SrFeF5 (P21/c): theory against experiment

### Volume
| source | value | notes |
|---|---|---|
| r2SCAN+U | 13.39 Å³/atom | calculated |
| measured | 13.46 Å³/atom | diffraction |